With PBEsol, we obtain for Rb2NaKH4 (Cmmm, no. 65) a volume of 22 Å³ per atom. Calculations on ZrTe (P4/nmm, no. 129) with HSE06+D3(BJ) yield a volume of 23 Å³ per atom. As measured, ZrTe (P-6m2) has a volume of 23.68 Å³/atom (diffraction). Calculations on MgCd2Hg2Te5 (R3m, no. 160) with PBEsol yield a volume of 34 Å³ per atom. With r2SCAN, we obtain for Ga3AlPAs3 (R3m) (+2.4% biaxial strain in the (11-20) plane) a volume of 23 Å³ per atom. With LDA, we obtain for ordered Sn0.5Ge0.5 (P-6m2, no. 187) (-3% uniaxial strain along [0001]) a volume of 28 Å³ per atom. Calculations on Na2AgTlBr6 (R3) with HSE06 yield a volume of 30 Å³ per atom. Calculations on Y2AsN (P4/mmm, no. 123) with r2SCAN yield a volume of 20 Å³ per atom. With r2SCAN, we obtain for La3Sb2Se (P-3m1, no. 164) a volume of 33 Å³ per atom. Calculations on V2WB6 (R-3m, no. 166) with PBEsol yield a volume of 8 Å³ per atom. Calculations on Li2BaSnO4 (I-42m, no. 121) with MACE-MPA-0 (machine-learned potential) yield a volume of 15 Å³ per atom. Calculations on Sr3AsClBr2 (P4/mmm, no. 123) with LAK yield a volume of 35 Å³ per atom. With r2SCAN, we obtain for Ba2Mg2As2O (I4/mmm, no. 139) a volume of 24 Å³ per atom. Calculations on Pt2Te (P63/mmc) with MACE-MPA-0 (machine-learned potential) yield a volume of 20 Å³ per atom. With r2SCAN, we obtain for KBaYWO6 (F-43m, no. 216) a volume of 15 Å³ per atom. Calculations on Co2InGe2 (P-3m1, no. 164) with SCAN yield a volume of 15 Å³ per atom. With PET-OMat-S (machine-learned potential), we obtain for BaSiO3 (R-3m, no. 166) a volume of 12 Å³ per atom.